{"compound": "cubic rubidium tantalate", "method": "GGA-PBE", "calculated energy band gap [eV]": 2.07}
{"compound": "Mn2TlAsTe", "space_group": "I4mm", "method": "r²SCAN+rVV10", "density [g cm⁻³]": 6.75, "decomposition energy ΔEd (compound minus competing phases) [meV atom⁻¹]": -6, "cohesive energy per atom [eV per atom]": 3.39}
{"compound": "HgSbI", "space_group": "Imma", "method": "HSE", "calculated smallest valence-to-conduction band separation at the same k-point [eV]": 0.21}
{"compound": "silver thioantimonite", "space_group": "R3", "method": "r²SCAN+rVV10", "density [g cm⁻³]": 5.14, "decomposition energy ΔEd (compound minus competing phases) [meV atom⁻¹]": 117, "cohesive energy per atom [eV per atom]": 3.17, "measured": "Ag3SbS3 (pyrargyrite, R3c): density 5.8 g/cm³ (specific gravity)"}
{"compound": "KCuBrCl2", "space_group": "I4/mcm", "method": "r²SCAN+rVV10", "average volume per atom [Å3/atom]": 24.0}
{"compound": "palladium tetrafluoride", "space_group": "Fdd2", "method": "r²SCAN+rVV10", "density [g cm⁻³]": 5.03, "decomposition energy ΔEd (compound minus competing phases) [meV atom⁻¹]": -106, "cohesive energy per atom [eV per atom]": 2.99}
{"compound": "PbPdF4", "space_group": "I4/mcm", "method": "r²SCAN+rVV10", "density [g cm⁻³]": 7.02, "decomposition energy ΔEd (compound minus competing phases) [meV atom⁻¹]": 3, "cohesive energy per atom [eV per atom]": 3.86, "measured": "density 6.92 g/cm³ (KBrF4 type, X-ray)"}
{"compound": "2H-tungsten ditelluride", "method": "r²SCAN+D4", "density [g cm⁻³]": 8.56, "decomposition energy ΔEd (compound minus competing phases) [meV atom⁻¹]": 60, "measured": "WTe2 (Pmn21): density 9.43 g/cm³"}
{"compound": "As2P2Te", "space_group": "P212121", "method": "r²SCAN", "electronic contribution to the dielectric constant from r2SCAN": 8.17}
{"compound": "sodium metaborate", "space_group": "R-3c", "method": "HSE", "calculated energy band gap [eV]": 6.04}
{"compound": "Ra2CeO4", "space_group": "I4/mmm", "method": "r²SCAN", "formation energy from the elements [eV per atom]": -3.14}
{"compound": "Sr3C6Se2Cl2", "space_group": "P-3m1", "method": "r²SCAN+rVV10", "K0 [GPa]": 55}
{"compound": "beta-MnS", "space_group": "F-43m", "method": "r²SCAN linear response, mean field", "Néel temperature in the mean-field approximation (linear response) [K]": 389}
{"compound": "TiCrAs", "space_group": "P4/nmm", "system": "double counting: fixed, kelvin: 600", "method": "PBEsol+DMFT at 600 K with a fixed double counting, paramagnetic", "DMFT bandgap Eg in the PM phase [eV]": 0.0, "DMFT mass renormalization": 2.2, "linear specific-heat coefficient γ (DMFT, per f.u.) [mJ/(mol K²)]": 30.3, "maximum single-axis long-lived local moment of the paramagnetic phase from DMFT [Bohr magnetons]": 1.3, "largest DMFT instantaneous local moment m_inst along the spin quantisation axis [Bohr magnetons]": 2.41}
{"compound": "double perovskite Ca2FeOsO6", "space_group": "P21/c", "method": "r²SCAN", "density [g cm⁻³]": 6.18, "decomposition energy ΔEd (compound minus competing phases) [meV atom⁻¹]": -47, "cohesive energy per atom [eV per atom]": 5.64}
{"compound": "K2IrInH6", "space_group": "Fm-3m", "method": "r²SCANh", "calculated energy band gap [eV]": 1.61}
{"compound": "KCu5S3", "space_group": "Pmma", "method": "r²SCAN+rVV10", "formation energy from the elements [eV per atom]": -0.44}
{"compound": "TlBSe3", "space_group": "Cc", "method": "HSE", "calculated smallest valence-to-conduction band separation at the same k-point [eV]": 2.13}
{"compound": "YCu3Co4O12", "space_group": "Im-3", "method": "r²SCAN", "formation energy from the elements [eV per atom]": -1.43}
{"compound": "CsYMgTe2Se", "space_group": "Cmcm", "method": "HSE06 under pressure (with r²SCAN+rVV10's cells and pressures)", "volume deformation potential aV of the smallest direct HSE06 gap [eV]": 1.61}
{"compound": "Rb3Mo2Cl9", "space_group": "R3m", "method": "GGA-PBE", "average volume per atom [Å3/atom]": 30.3, "measured": "Rb3Mo2Cl9 (P63/mmc): volume 27.00 Å³/atom (diffraction)"}
{"compound": "PbSn3Te4", "space_group": "Pm-3m", "method": "r²SCAN+rVV10", "formation energy from the elements [eV per atom]": -0.33}
{"compound": "Na2CoMnO4", "space_group": "Imma", "method": "r²SCAN", "magnetic moment [μB/atom]": 0.00}
{"compound": "NaAcO2", "space_group": "I41/amd", "method": "r²SCAN", "clamped-ion dielectric permittivity ε(∞)": 3.49, "lowest optical phonon frequency at Γ [1/cm]": 73, "highest Γ-point phonon frequency including LO–TO splitting [1/cm]": 534}